Computed values

With HSE06 hybrid DFT, we obtain for chalcopyrite InGaP2 a calculated lowest direct bandgap of 1.96 eV, a calculated SOC-corrected band gap of 1.93 eV, a calculated density of 4.48 g/cm^3 and a decomposition energy ΔEd (compound minus competing phases) of 12 meV per atom. When InGaP2 (phase not stated) is measured, the band gap is 1.83 eV (p-type layer in tandem cell). When InGaP2 (alloy, F-43m) is measured, the band gap is 1.9 eV (295 K). With r2SCAN meta-GGA, we obtain for K4NaLiP18 (No. 1) a calculated lowest direct bandgap of 1.93 eV.